Simulation summary

1. zinc-blende TiC [F-43m], (110) surface, 10.0 Å film: DFT-LDA VBM depth below vacuum 3.88 eV
2. Zr₂CN [P4/mmm]: MACE-MPA-0 (machine-learned potential) Debye temperature from elastic wave velocities 723.6 K
3. ordered PbS₀.₄Se₀.₄Te₀.₂(11-20) slab [R-3m], 4.3 Å film: HSE03 theoretical lowest direct band-gap energy E_dir 1.909 eV
4. VSSe [P3m1], two-dimensional crystal, 3 layers: PBE+D3(BJ) mean density of states in a window of roughly ±0.2 eV centred on EF 0.758 states/eV per atom
5. In (indium), thin film exposing the (001) face, about 7 Å thick, with Fe for the outermost In: DFT (PBEsol) spin polarization near EF -39.67 %, maximum site-projected spin moment 2.633 μ_B
6. ordered W₀.₅Mo₀.₅Al₅ [P312], neutral molybdenum on the aluminum site (site 2 of 5), 36-atom cell: DFT (PBE) average outward relaxation of the first-neighbor shell around the defect 0.003 Å, greatest distance moved by any host atom 0.066 Å
7. HfSnO₄ [Cmmm], neutral tin on the hafnium site, 24-atom cell, from the pure elements: DFT (PBEsol) (remark: doubtful) defect formation enthalpy ΔHf 5.71 eV
8. 1T-vanadium ditelluride, two-dimensional crystal, 2 layers: r2SCAN+D3(BJ) work function φ 4.99 eV; vs measured: VTe2 (P-3m1): work function = 4.7 eV (film, 1 layer, (001) face, 300 K, synchrotron photoemission)
9. ordered Al₀.₂₅In₀.₅Ga₀.₂₅N [Pm]: revPBE theoretical band gap 0.54 eV
10. CuInSSe(11-20) slab [R3m], 4.0 Å film: DFT (PBE) theoretical lowest direct band-gap energy E_dir 1.383 eV; vs measured: bulk CuInSSe (alloy, I-42d): band gap = 1.2 eV
11. Ge₅Si [Imm2]: AM05 (remark: doubtful: it includes the strain energy of another functional's geometry) E_f 0.02 eV/atom
12. hcp Ni [P63/mmc], (0001) surface, 4.0 Å film: DFT (PBEsol) theoretical band gap 0.00 eV; vs measured: bulk Ni (Fm-3m): band gap = 0 eV (a metal, no gap)
13. HfTiN [Cmmm]: DFT (PBEsol) compression modulus 212 GPa
14. wurtzite zinc oxide(10-10) slab, 11.2 Å film: PBE+D3(BJ) VBM depth below vacuum 5.78 eV; vs measured: ionisation energy = 7.82 eV ((10-10) face)
15. InAl2P2As [P3m1], (11-20) surface, 4.0 Å film: MACE-MPA-0 (machine-learned potential) specific surface energy 0.57 J m⁻²
16. Mg4ZnO5 [I4/m], (110) surface, 9.4 Å film: DFT (PBE) (remark: doubtful: it includes the strain energy of another functional's geometry) specific surface energy 1.61 J m⁻²